ordered Sn$_{0.5}$Si$_{0.5}$O$_{2}$ (Cmmm)
functional: GW (G₀W₀@PBE)
calculated lowest direct band-gap energy E$_{dir}$: 4.138 eV

ordered Hf$_{0.75}$Zr$_{0.25}$O$_{2}$ (Amm2), +1% uniaxial strain along [001]
functional: BLYP
calculated lowest direct band-gap energy E$_{dir}$: 4.328 eV

TiSn$_{2}$S$_{6}$, nanosheet
functional: HSE03
calculated lowest direct band-gap energy E$_{dir}$: 1.599 eV

SnHfO$_{4}$ (P$\bar{4}$2$_{1}$m), -3% uniaxial strain along [110]
functional: DFT-PBEsol
calculated lowest direct band-gap energy E$_{dir}$: 2.675 eV

high cristobalite (SiO$_{2}$), +2.4% uniaxial strain along [001]
functional: B3LYP
calculated lowest direct band-gap energy E$_{dir}$: 7.287 eV
experiment: unstrained SiO2 (P42/mnm): optical gap 8.75 eV (single crystal, 290 K, optical absorption threshold)

Al$_{2}$CS (R3m), -3% biaxial strain in the (0001) plane, other dimensions held
functional: HSE06@PBE
calculated lowest direct band-gap energy E$_{dir}$: 2.625 eV

Cu$_{3}$TeS$_{3}$Cl (R3m), +4.5% shear strain between [1-100] and [11-20]
functional: DFT-HSE06
calculated lowest direct band-gap energy E$_{dir}$: 1.712 eV

anatase-type ZrO$_{2}$ (I4$_{1}$/amd), -1% biaxial strain in the (110) plane
functional: DFT-PBEsol
calculated lowest direct band-gap energy E$_{dir}$: 4.043 eV
experiment: unstrained ZrO2 (monoclinic, P21/c): smallest direct gap 5.3 eV (electron energy loss spectroscopy)

HgI$_{2}$, nanosheet
functional: DFT-HSE06
calculated lowest direct band-gap energy E$_{dir}$: 2.421 eV

Pb$_{2}$SnZrO$_{6}$ (Fm$\bar{3}$m)
functional: PBE0@PBE
calculated lowest direct band-gap energy E$_{dir}$: 4.353 eV

CuAlI$_{3}$Br (Cm), at 1 GPa
functional: rVV10
calculated lowest direct band-gap energy E$_{dir}$: 0.710 eV

NaSr$_{2}$LaTi$_{4}$O$_{12}$ (P$\bar{4}$2m), +1.6% biaxial strain in the (001) plane
functional: HSE03
calculated lowest direct band-gap energy E$_{dir}$: 3.012 eV